First-principles data

crystal, symmetry, system, theory, remark, result, experimental value
3R-LaCuO2, -, +2% [11-20] uniaxial strain, r2SCAN, -, "energy relative to the unstrained cell 2.630 meV/atom; uniaxial stress, positive in tension 2.325 GPa", -
L12 Ni3Sn, Pm-3m, -, LDA, -, density of states within about 0.4 eV of the Fermi level 0.811 states/eV per atom, -
YTi2TaO8, I-4m2, lattice fixed to that of LaTi2TaO8, r²SCAN+D3(BJ)-ATM, -, calculated band gap 3.08 eV, -
ordered Cd0.75Zn0.25Se0.75Te0.25, Pm, -, HSE06, -, volume 29.0 Å³/atom, -
Au2InGaO4, Pmma, -, r2SCAN, doubtful: the gap is so narrow that the bands may be crossed or inverted, calculated band gap 0.13 eV, -
Cs2KIrO6, Fm-3m, -, MACE-MPA-0+D3(BJ) (machine-learned potential), without LO-TO splitting, highest zone-center phonon 752 cm-1, -
MoCu2Au2, P-3m1, lattice fixed to that of MoPd2Au2, PBEsol, without LO-TO splitting, highest zone-center phonon 216 cm-1, -
WRhPt, Imm2, -, PET-OMAD-S (machine-learned potential), without LO-TO splitting, highest zone-center phonon 217 cm-1, -
Au2AgIn, P4/mmm, -, PBEsol, -, density 14.31 g/cm³; mean distance to the nearest neighbour 2.887 Å; lattice constant a 4.325 Å; lattice constant c 3.826 Å; mean distance from the In site to its 12 nearest neighbours 2.944 Å, -
Sn6SSeTe4, P3m1, on the lattice of Ge6SSeTe4, HISS, -, calculated band gap 0.00 eV, -
rock-salt BaTe, Fm-3m, +0.75% biaxial strain in the (001) plane, RS-DDH, -, calculated band gap 2.58 eV, -
ordered In0.8Ga0.2P0.2As0.8, Imm2, -, r2SCAN, -, lattice constant a 4.218 Å; lattice constant b 4.228 Å; lattice constant c 29.97 Å; density 5.342 g/cm³; mean distance to the nearest neighbour 2.573 Å; shortest distance from In to its first shell of neighbours 2.574 Å, -
monoclinic zirconium(IV) molybdate, C2/c, +2% [100] uniaxial strain, r2SCAN, -, volume 13.1 Å³/atom, unstrained ZrMo2O8 (C2/c): volume 13.00 Å³/atom (diffraction)
Ba3S2Te, P-3m1, -, HSE06, -, calculated band gap 2.34 eV, -
Rh2O3(II)-type gallium sesquioxide, -, -, r²SCAN+rVV10, -, volume 9.3 Å³/atom, "Ga2O3 (C2/m): volume 10.44 Å³/atom (273 K, diffraction)"
TiNbMoSi5, P4/mmm, -, PET-OMat-S (machine-learned potential), doubtful: it relaxed to a cell whose proportions differ from the given one's by over 8%; without LO-TO splitting, highest zone-center phonon 316 cm-1, -
LaSeF, P-6m2, -, PET-OMAD-S (machine-learned potential), -, bulk modulus 63 GPa, -
ordered Sn0.5Ge0.5S2, P-42c, -, PBEsol, doubtful, mean electronic relative permittivity 6.372; mean lattice thermal conductivity at 300 K 1.799 W/(m K); lattice thermal conductivity across the c axis at 300 K 1.577 W/(m K); lattice thermal conductivity along the c axis at 300 K 2.242 W/(m K); mean lattice thermal conductivity at 300 K with a single isotope of each element 1.820 W/(m K); long-wavelength refractive index (mean over directions) 2.524, -
CaZnCuGe2, I-4m2, -, LAK, -, calculated band gap 0.00 eV, -
GePb2SiC3Sn, P1, -, HSE06, -, hole mass (harmonic mean over directions) 0.230 m_e; energy of mixing from GeSi3C3Sn and GePb3C3Sn in the Cm structure -2.395 meV/atom, -
copper (Cu), -, "[001] axis strained by +2%, remaining dimensions unchanged", r²SCAN+D3(BJ)-ATM, -, "resistivity times mean free path, ρλ (in the basal plane) 6.616 10⁻¹⁶ Ω m²; resistivity times mean free path, ρλ (along c) 6.578 10⁻¹⁶ Ω m²; energy relative to the unstrained cell 2.721 meV/atom; uniaxial stress, positive in tension 3.848 GPa", -
Ti2Pd, P4/nmm, -, r2SCAN, -, volume 16.2 Å³/atom, Ti2Pd (I4/mmm): volume 16.00 Å³/atom (diffraction)
In2Ga3BSb6, Pmm2, -, HSE06, -, volume 28.8 Å³/atom, -
YZrSnC, P-3m1, -, HSEsol, -, volume 19.5 Å³/atom, -
Li2PdAl, F-43m, lattice fixed to that of Li2PdIn, r2SCAN, -, density of states within about 0.2 eV of the Fermi level 0.390 states/eV per atom; mean Fermi velocity 8.415 10⁵ m/s, -
Hg6S5Se, R3m, -, PET-OMAD-S (machine-learned potential), without LO-TO splitting, highest zone-center phonon 280 cm-1, -
Rb2K3AuO2Te, Pmm2, lattice fixed to that of Rb2K3AgO2Te, r2SCAN, -, lowest optical phonon at the zone centre (negative if imaginary) 49.75 cm⁻¹; mean electronic relative permittivity 3.169; long-wavelength refractive index (mean over directions) 1.780, -
ordered BiSbS1.5Se1.5, R3m, -, r2SCAN, -, electron effective mass 0.22 m_e, -
KRbIn2As2O, Cm, shear strain of +0.75% between the [010] and [100] directions, r2SCAN, without LO-TO splitting, highest zone-center phonon 583 cm-1, -
SrMnIrP2, I-4m2, -, r2SCAN, -, lowest optical phonon at the zone centre (negative if imaginary) 95.42 cm⁻¹, -
ordered LiGaSe1.5Te0.5, C2, "+2% biaxial strain parallel to (010), zero out-of-plane strain", HSE06, -, calculated band gap 2.81 eV, -
IrRhZnAl, F-43m, -2.4% biaxial strain parallel to (110), LDA, -, lowest optical phonon at the zone centre (negative if imaginary) 180.5 cm⁻¹, -